Computed values

With r²SCAN, we obtain for In8PbSb (P4/m) an E$_{form}$ of 0.0 eV atom⁻¹. With r2SCAN+rVV10, we obtain for AgNbO$_3$ (R3c) (remark: without LO-TO splitting) a highest optical phonon frequency at Γ of 896 cm⁻¹. Calculations on LiP$_3$ (P1) with r²SCAN yield a volume per atom of 21 Å³ per atom. In the lab, FeNi2 (alloy, Fm-3m) shows a saturation moment per atom of 1.444 μB (2 K, SQUID). Calculations on FeNi2 (Cmmm) with r²SCAN yield a total magnetic moment per atom of 1.5 μB/atom. With PBEsol, we obtain for GaGe$_4$Rh$_2$Ta (P$\bar{4}$n2) a shear elastic modulus of 57 GPa and an E-modulus of 151 GPa. Calculations on hexagonal TaCsTe3 (P6_3/mmc) with r2SCAN+rVV10 yield a total magnetic moment per atom of 0.0 μB/atom. Calculations on the (2 1 0) surface plane of CuLa$_3$N$_3$ (P4/mmm) with r²SCAN yield a surface energy of 1.0 J/m^2. Calculations on β-GaS (P63/mmc) with PBEsol, with HSE06's band energies yield an acoustic-phonon share of the inverse hole mobility 1/μ$_h$ (nearest 5%) of 10 %, a momentum relaxation time τ$_m$ for holes of 19 fs, a μ$_p$ ∥ c (uniaxial crystal) of 130 cm²/Vs, a μ$_h$ (best axis, full matrix elements) of 130 cm²/Vs, a magnitude of the thermoelectric power α for hole doping of 10¹⁸ cm⁻³ within that model of 460 μV K⁻¹ and a HSE06 valence-band density-of-states mass of 1.20 m_e. Calculations on In2AlF9 (P321) with HSE06, on the structure from r2SCAN yield a high-frequency dielectric constant (HSE06) of 1.93. Experimentally, CdSiO3 (monoclinic, P21/c) has a density of 5.1 g/cm³ (298 K). Calculations on CdSiO3 (C2/c) with r²SCAN yield a volumetric mass density of 5.13 g/cc, an energy relative to competing phases of 21 meV per atom and an E$_{coh}$ per atom of 5.20 eV atom⁻¹. Calculations on GeMg$_4$Ni (Cmce) with r²SCAN yield a volume per atom of 19 Å³ per atom. Calculations on Ge$_5$Li$_4$Ni$_5$Ti$_4$ (I$\bar{4}$) with r2SCAN+rVV10 yield a total magnetic moment per atom of 0.0 μB/atom. Calculations on CaPtO3 (P21/m) with r²SCAN yield a volumetric mass density of 8.17 g/cc and an E$_{coh}$ per atom of 5.04 eV atom⁻¹. With r2SCAN+U, we obtain for O$_7$Sb$_2$Ti$_2$ (P2$_1$) a total magnetic moment per atom of 0.0 μB/atom. With r2SCAN, from the Fermi surface, we obtain for Li3Pt2In3 (P-4m2) a directionally averaged Drude plasma energy of 6.48 eV. With r²SCAN, we obtain for CsB2AsO6 (Pna21) a total magnetic moment per atom of 0.0 μB/atom. Calculations on AgCuLi$_4$Sb$_2$ (P$\bar{4}$m2) with HSE06 yield a computed minimum vertical gap between the valence and conduction bands of 1.14 eV. With r²SCAN, we obtain for GdO$_6$RbTi$_2$ (Cmc2$_1$) a lowest zone-centre optical mode frequency of 84 cm⁻¹. With HSE06, we obtain for ZnBe2Te3 (Cmc21) a volume per atom of 24 Å³ per atom. Calculations on F$_4$LuRb (P2$_1$/c) with r²SCAN yield a bulk modulus B of 31 GPa. Calculations on Hf$_3$S$_6$Sr (C2/m) with r2SCAN+rVV10 yield an energy width ΔE of the transparent range above the lowest plasmon resonance of 1.02 eV, a width of the energy window where the principal components of Re ε differ in sign of 1.11 eV, a chroma √(a*² + b*²) of 23, a lightness L* of 45, a colour coordinate a* of 2 and a yellowness (b*) of -23. As measured, ZnO (P63mc) has a volume of 11.90 Å³/atom (298 K, diffraction). Calculations on ZnO (F-43m) with r2SCAN, at 300 K with vibrations yield a mean atomic volume at T = 300 K (r²SCAN, lattice vibrations included) of 11.89 Å³ per atom. Calculations on RuAl3 (I4/mmm) with r²SCAN yield a volumetric mass density of 5.33 g/cc, an energy relative to competing phases of 161 meV per atom, an E$_{coh}$ per atom of 4.71 eV atom⁻¹ and a density of states at the Fermi level of 0.38 per eV per atom. Experimentally, BeS (F-43m) has a band gap of 5.5 eV. With HSE06, we obtain for wurtzite BeS (P63mc) a computed band gap E$_g$ of 4.7 eV. With r²SCAN, we obtain for InNa$_4$Pt (P6$_3$/mmc) a bulk modulus B of 20 GPa. Calculations on Ag2Cr3Hf4Si3O24 (P1) with r²SCAN yield a volume per atom of 15 Å³ per atom. With r²SCAN, we obtain for PbSn2O6 (Pbcn) a volume per atom of 12 Å³ per atom. With r2SCAN+U, we obtain for Ba$_4$FeO$_{12}$Os$_2$Sr (C2/m) a maximum local moment m$_{max}$ of 3.86 μB, a magnetisation μ$_{0M}$ of 0.00 T, a Fermi-level spin polarization magnitude of 0.00 % and a FM stabilisation energy against the most favourable competing order of -92 meV per magnetic atom. With r2SCAN+rVV10, we obtain for the (10$\bar{1}$0) surface plane of Au$_3$KSi$_2$SnTe$_6$ (P312) a surface energy of 0.3 J/m^2. With r²SCAN, we obtain for the (0 1 0) surface plane of C$_3$CaMg$_2$O$_9$ (Cc) a surface energy of 1.3 J/m^2. With PBEsol, we obtain for ScNb$_2$MoC$_3$H (R3m) a total magnetic moment per atom of 0.0 μB/atom. With r²SCAN, we obtain for SrOs4B4 (P42/n) (remark: the magnetic order is undecided) a total magnetic moment per atom of 0.1 μB/atom.